First-principles data

formula & space group & theory & result & measured \\
\hline
CoVO$_3$ & P-1, no. 2 & r2SCAN+U & largest atomic magnetic moment 2.53 μB; magnetization 0.00 T & - \\
ScNi$_2$Ga & Pnma, no. 62 & PBE & atomic volume 14.8 Å3/atom & ScNi2Ga (Fm-3m): volume = 13.67 Å³/atom (diffraction) \\
CsIClF3 & Immm & r2SCAN+rVV10 & net magnetic moment μ 0.00 μ_B/atom & - \\
Lu$_7$AlC$_2$ & Fm-3m, no. 225 & r2SCAN & E$_f$ -0.26 eV per atom & - \\